1. ordered PbTe0.5S0.5 [Cm]: B3LYP calculated band gap 1.73 eV
2. δ′-niobium mononitride [P63/mmc], uniaxially strained by +1.6% along [1-100]: DFT-LDA electronic DOS in a window of about ±0.2 eV centered on the Fermi energy 0.303 states/eV per atom, Fermi-surface average of vF 4.173 10⁵ m/s
3. Mg2ZnO3 [C2/m], -2% biaxial strain parallel to (001): PBE0@PBE calculated band gap 5.46 eV
4. CsCu2I3 [Cmcm]: WC (remark: without LO-TO splitting) highest phonon wavenumber at q = 0 (without LO–TO splitting) 168 cm^-1
5. CSi3O8 [C2/m]: r2SCAN meta-GGA direction-averaged hole mass mh (harmonic mean) 1.520 m₀
6. Cs2Ag2TiTe4 [P42/mcm]: r2SCAN meta-GGA calculated minimum direct band gap 1.441 eV
7. Ba2OCl2 [Cmmm]: MACE-MPA-0+D3(BJ) (machine-learned potential) formation enthalpy -2.67 eV per atom
8. ordered Sn0.2Si0.3Ge0.5 [I-4m2]: HSE06 hybrid DFT calculated minimum direct band gap 0.735 eV
9. NbGeO4 [Cmmm]: r2SCAN meta-GGA lowest q = 0 optical phonon frequency ν_opt (minus sign if imaginary) 137.7 cm^-1
10. Hf2V2S3Se5, free-standing 2D crystal, lattice fixed to that of Hf2Sn2S3Se5: DFT (PBEsol) electronic DOS in a window of about ±0.2 eV centered on the Fermi energy 0.594 states/eV per atom, spin polarization ratio near the Fermi energy 96.79 %, max. atomic spin moment ms 1.322 Bohr magnetons
11. Gd10CoSn3 [P63/mmc]: PBE+U net magnetization 5.28 Bohr magnetons per atom
12. NaLuHf2O6 [Pmm2]: revTPSS calculated band gap 3.26 eV
13. Cu [Fm-3m], +2% biaxial strain in the (001) plane: DFT (PBEsol) volume 11.4 Å³/atom [observed: unstrained Cu (Fm-3m): volume 11.58 Å³/atom (diffraction)]
14. elemental antimony (Sb) [Pm-3m]: DFT-LDA Fermi-surface average of vF 16.21 10⁵ m/s
15. Sc3PbC [Pm-3m], +0.75% biaxial strain parallel to (001): optB88-vdW calculated band gap 0.00 eV
16. ordered Sn0.125Si0.875 [Amm2]: PET-OMat-S (machine-learned potential) lowest q = 0 optical phonon frequency ν_opt (minus sign if imaginary) 59.11 cm^-1
17. CaMn3Ge4O12 [Im-3]: PBE+U max. atomic spin moment ms 4.630 Bohr magnetons
18. AlNi [P4/mmm], lattice fixed to that of AlCu: SevenNet-l3i5 (machine-learned potential) (remark: doubtful: it relaxed to a cell whose proportions differ from the given one's by over 8%) Hill-averaged shear modulus GH 37.68 GPa, Hill-averaged Young's modulus 100.8 GPa, elastic modulus C11 184.3 GPa, elastic modulus C12 60.78 GPa, elastic modulus C13 79.59 GPa, elastic modulus C33 129.1 GPa [observed: unstrained AlNi (Pm-3m): shear modulus 71.5 GPa (polycrystal, 295 K); unstrained AlNi (B2, Pm-3m): Young's modulus 206 GPa]
19. PbTiO3 [Pm-3m], on the lattice of CaTiO3: r2SCAN meta-GGA calculated minimum direct band gap 1.867 eV
20. HfSn3Se6S2, free-standing 2D crystal, in-plane εxx = εyy = -1.5%: DFT (PBEsol) E_strained − E_unstrained 5.139 meV/atom, average in-plane stress (tensile positive) -1.283 N/m
21. Zn3S2Te [P3m1]: SevenNet-0 (machine-learned potential) volume 23.2 Å³/atom
22. Si6C [R3m]: DFT (PBE) electronic DOS in a window of about ±0.4 eV centered on the Fermi energy 0.089 states/eV per atom
23. CaNi4Si [P6/mmm]: DFT (PBE) formation enthalpy -0.38 eV per atom
24. fluorite-type platinum dialuminide: PET-MAD-S 1.6 (machine-learned potential) (remark: without LO-TO splitting) highest phonon wavenumber at q = 0 (without LO–TO splitting) 286 cm^-1
25. NaAgCuF4 [Pc], sheared by +2.25% between the [010] and [001] axes: DFT-LDA max. atomic spin moment ms 0.655 Bohr magnetons, τ_shear 0.435 GPa
26. rocksalt lithium iodide, under an applied pressure of 3 GPa: DFT (PBE) volume 24.3 Å³/atom [observed: LiI (Fm-3m) at ambient pressure: volume 27.00 Å³/atom (diffraction)]
27. InGaAl2O6 [R3]: HSE06@PBE calculated minimum direct band gap 4.765 eV
28. ScInN2 [P3m1]: optB88-vdW volume 15.3 Å³/atom
29. α-tin(II) selenide, uniaxially strained by +1% along [100]: HSE06 hybrid DFT (remark: doubtful: the k-points may have missed a band edge, or a crossing of bands) calculated band gap 0.96 eV [observed: unstrained SnSe (Pnma): band gap 0.9 eV (approximate)]
30. Hf2TiSe4Te2 [P3m1], +2.4% biaxial strain in the (0001) plane: r2SCAN+D3(BJ) E_strained − E_unstrained 10.88 meV/atom, direction-averaged in-plane stress σip (positive for tension) 2.733 GPa
31. GaAl2As2P [P3m1]: HSE06+D3(BJ) calculated band gap 1.95 eV
32. NaLiSiH6 [F-43m], ε = +1% along [111], all other strain components zero: PBEsol+D3(BJ) (remark: without LO-TO splitting) highest phonon wavenumber at q = 0 (without LO–TO splitting) 1967 cm^-1